## Sc2In2GaN5 (R3m), +0.75% biaxial strain in the (0001) plane
LDA results
me*: 0.46 m₀

## wurtzite aluminum nitride, biaxial ε∥ = +1%, (0001) plane
r2SCAN+D4 results
cell volume per atom: 10 Å3/atom
observed: unstrained AlN (P63mc): volume 10.43 Å³/atom (diffraction)